DFT results

Y2Ga2AlInN6 (P1), P1 order with 50% unlike pairs
functional: HSE06+D3(BJ)-ATM
remark: doubtful: it includes the strain energy of another functional's geometry
E_rel (reference: P1 ordering, 71% unlike pairs): -4.556 meV per atom

Sn₃STe₂ (P-3m1, No. 164), under uniaxial strain of +2% in the [0001] direction, other dimensions fixed
functional: SevenNet-0 (machine-learned potential)
remark: without LO-TO splitting
top zone-centre optical mode: 183 cm^-1

Ga2TeSe, sheet, +2% biaxial strain in its plane
functional: hybrid DFT (HSE06)
remark: doubtful
E_vac − E_VBM: 6.16 eV

NiO₈Cl₂, sheet
functional: DFT-PBE
net magnetic moment μ: 0.18 μB per atom

Nd₂CuO₄ (I4/mmm, No. 139), under biaxial strain of -1.5% in the (001) plane
functional: DFT (r2SCAN)
volume: 12.9 A^3/atom
measured: unstrained Nd2CuO4 (I4/mmm): volume = 13.45 Å³/atom (20 K, diffraction)

AgCu₂Sn (R-3m, No. 166), under 3 GPa pressure
functional: PET-MAD-S 1.6 (machine-learned potential)
volume: 15.3 A^3/atom

CsLiSO (P3m1, No. 156)
functional: DFT-PBE
CBM effective mass: 0.66 m0

BAlP₂ (R3m, No. 160)
functional: DFT (LDA)
volume: 15.5 A^3/atom

CuH₄CoO₄ (P-1, No. 2), -1.6% [100] uniaxial strain
functional: rVV10
maximum local spin moment: 2.557 Bohr magnetons
strain energy E_s: 0.427 meV per atom
tension-positive uniaxial stress: -1.035 GPa

NbWS₂Se₂, sheet, -1.6% in-plane biaxial strain
functional: GFN1-xTB (tight binding)
electronic density of states near the Fermi level (within about 0.2 eV): 0.702 states/eV per atom
strain energy E_s: 4.257 meV per atom
mean normal membrane stress (tension positive): -1.576 N/m

Cs2Ge2Br3I3 (Pmmm), on the lattice of Cs2Sn2Br3I3
functional: DFT-PBE
mean distance to the closest neighbouring atom: 3.245 Å
average distance from the Ge site to its 6 nearest neighbors: 3.058 Å

δ-WN, +1.2% [1-100] uniaxial strain
functional: DFT-PBEsol
electronic density of states near the Fermi level (within about 0.2 eV): 0.502 states/eV per atom
mean Fermi velocity ⟨v_F⟩: 7.187 10⁵ m/s
strain energy E_s: 2.483 meV per atom
tension-positive uniaxial stress: 6.312 GPa

In₂Al₃P₂As₃ (Imm2, No. 44), constrained to the Ga₂Al₃P₂As₃ lattice
functional: DFT-PBEsol
mean distance to the closest neighbouring atom: 2.386 Å
average distance from the In site to its 4 nearest neighbors: 2.499 Å

rock-salt KF, under 7.5 GPa pressure
functional: DFT (r2SCAN)
volume: 16.3 A^3/atom
measured: KF (Fm-3m) at ambient pressure: volume = 19.11 Å³/atom (diffraction)

BaFe2TiO6 (R3)
functional: DFT-PBEsol
volume: 11.5 A^3/atom

GaScO₃ (R-3, No. 148), constrained to the GaAlO₃ lattice
functional: DFT-PBEsol
remark: without LO-TO splitting
top zone-centre optical mode: 810 cm^-1

PbSiO3 (Pm-3m), -0.8% biaxial strain in the (111) plane
functional: DFT-PBE
remark: doubtful
static k value: 86.7

TiAl (P-6m2)
functional: PET-OMat-S (machine-learned potential)
volume: 16.6 A^3/atom

SnSi3 (Pmma)
functional: DFT-PBE
electronic density of states near the Fermi level (within about 0.2 eV): 0.119 states/eV per atom

Tl₂PbSnI₆ (P4/mmm, No. 123)
functional: r²SCAN+rVV10
m_h* (harmonic average over directions): 0.059 m0

KBiHf₂O₆ (Pmm2, No. 25), +1.5% [010] uniaxial strain
functional: DFT-PBE
theoretical VBM–CBM gap: 3.14 eV

BiNbI8 (C2/m)
functional: PBE+D3(BJ)
formation energy from the elements: -0.73 eV atom⁻¹

defect chalcopyrite CdAl₂Te₄, +1% [100] uniaxial strain
functional: DFT-PBE
strain energy E_s: 0.285 meV per atom
tension-positive uniaxial stress: 0.277 GPa

SiGe (R-3m, No. 166), under biaxial strain of +2% in the (10-10) plane
functional: GFN1-xTB (tight binding)
volume: 23.7 A^3/atom